| formula | symmetry | case | functional | remark | result | experiment |
|---|---|---|---|---|---|---|
| W3Fe | Cmmm | - | r²SCAN+rVV10 | - | electronic DOS in a window of about ±0.2 eV centered on the Fermi energy 0.508 states/eV per atom; mean Fermi speed 5.974 10⁵ m/s; spin polarization near EF 21.05 %; largest on-site spin moment 2.609 μ_B | - |
| ZnN2F2 | C2/m | at 2 GPa | HSE06+D3(BJ) | - | V/N 13.1 Å^3/atom | - |
| B3N2As | I-4m2 | +1.5% uniaxial strain along [110] | GGA-PBEsol | - | calculated direct band gap 0.807 eV | - |
| WRh2 | Cmcm | - | optB88-vdW | - | calculated VBM–CBM gap 0.00 eV | - |
| NbVF6 | I4/mmm | +1% uniaxial strain along [110] | r²SCAN | - | net spin moment 0.00 Bohr magnetons per atom | - |
| VMoF6 | R-3 | +1.5% uniaxial strain along [11-20] | HISS | - | lowest optical phonon frequency at Γ (imaginary shown as negative) 88.89 cm^-1 | - |
| ordered Sn0.375Si0.375Ge0.25 | Cm | - | DFT-LDA | - | electronic DOS in a window of about ±0.4 eV centered on the Fermi energy 0.066 states/eV per atom; formation energy referenced to the C2/m phases of Si3Ge and Sn3Ge 85.81 meV/atom | - |
| CuAl5 | C2/m | - | GGA-PBEsol | doubtful | Drude plasma energy ħω_p averaged over directions 9.646 eV | - |
| Be2Ge2P3Sb | C2 | - | GGA-PBEsol | - | θD from the mean sound velocity 455.7 K | - |
| Nb2WB6 | R-3m | - | HISS | - | calculated VBM–CBM gap 0.00 eV | - |
| MgGeN2 (magnesium germanium nitride) | R-3m | -3% biaxial strain in the (10-10) plane | HSE | - | calculated VBM–CBM gap 3.89 eV | MgGeN2 (Pna21): band gap 4.28 eV (film, optical transmittance) |
| Pt4Ag3 | I4/mmm | - | EAM (force field) | - | second-order elastic constant C44 54.21 GPa; ν (Hill average) 0.361; longitudinal sound velocity vl (polycrystalline) 3.655 km s⁻¹; polycrystalline shear wave velocity 1.704 km s⁻¹; θD from the mean sound velocity 228.8 K | - |
| ordered Sr0.5Ca0.5O | P4/mmm | at 2 GPa | SCAN | - | calculated direct band gap 3.786 eV | - |
| Mo4CuPt3 | Amm2 | - | GGA-PBEsol | - | θD from the mean sound velocity 400.4 K | - |
| Mg2HgZnS4 | P-4m2 | - | r²SCAN | - | hole effective mass mh* harmonically averaged over directions 0.582 m_e | - |
| YScIn2N4 | I4/mmm | - | GGA-PBEsol | - | second-order elastic constant C44 118.7 GPa; ν (Hill average) 0.239; longitudinal sound velocity vl (polycrystalline) 6.943 km s⁻¹; polycrystalline shear wave velocity 4.068 km s⁻¹; θD from the mean sound velocity 575.2 K | - |